DFT results

Calculations on the (100) face of thorium(IV) silicate (ThSiO4) (#141) (thickness t = 10.7 Å) with r2SCAN yield a calculated electronic band gap of 4.92 eV.
With PBE0@PBE, we obtain for a 2D slab of Sn2S3Se (#8) (1 ML) a calculated electronic band gap of 2.53 eV.
Calculations on rutile hafnium(IV) oxide(001) (thickness t = 6.4 Å) with HSE06@PBE yield a calculated electronic band gap of 5.84 eV. Measurements on bulk HfO2 (phase not stated) find a band gap of 5.65 eV (300 K).
Calculations on GeSi3(11-20) (#160) (5.8 Å film with H-terminated surfaces) with RPBE yield a calculated electronic band gap of 1.54 eV.
With PBE, we obtain for SrCu2Ge2(100) (#139) (thickness t = 4.2 Å) a calculated electronic band gap of 0.00 eV.
Calculations on the (10-10) face of silver hydrogen difluoride (AgHF2) (#166) (thickness t = 6.7 Å) with r2SCAN yield a calculated electronic band gap of 0.99 eV.
With HSE06, we obtain for the (11-20) surface of ZrSiC2 (R3m) (6.6 Å film) a calculated electronic band gap of 1.43 eV.
Calculations on the (11-20) surface of MgZnTe2 (P3m1) (4.4 Å film) with r2SCAN yield a calculated electronic band gap of 3.36 eV.
With PBE0@PBE, we obtain for α-gallium sesquioxide(0001) (#167) (thickness t = 6.8 Å) a calculated electronic band gap of 5.23 eV. Measurements on bulk Ga2O3 (α, corundum, R-3c) find a band gap of 5.1 eV.
With HSE06@PBE, we obtain for the (100) surface of θ-Al2O3 (C2/m) (11.6 Å film) a calculated electronic band gap of 6.28 eV. In the lab, bulk Al2O3 (θ, C2/m) shows a band gap of 7.4 eV.
With rVV10, we obtain for B2NP (#8) a calculated electronic band gap of 0.00 eV.
With revPBE+D3(BJ), we obtain for a 2D slab of Si2CO2 (#119) (1 ML) a calculated electronic band gap of 2.75 eV.
With r2SCAN, we obtain for the (100) face of gallium(III) phosphate (GaPO4) (#82) (thickness t = 9.9 Å) a calculated electronic band gap of 3.83 eV. Experimentally, bulk GaPO4 (P3121) has a band gap of 7.1 eV.
Calculations on ScGaN2 (#12) with PBE yield a calculated electronic band gap of 1.44 eV.
With PBE, we obtain for the (001) surface of BaNi2As2 (C2/m) (11.8 Å film) a calculated electronic band gap of 0.00 eV. In experiments on bulk BaNi2As2 (C2/m), the band gap is 0 eV (a metal, no gap).
With PBEsol, we obtain for FeNiB2 (Amm2) a calculated electronic band gap of 0.00 eV.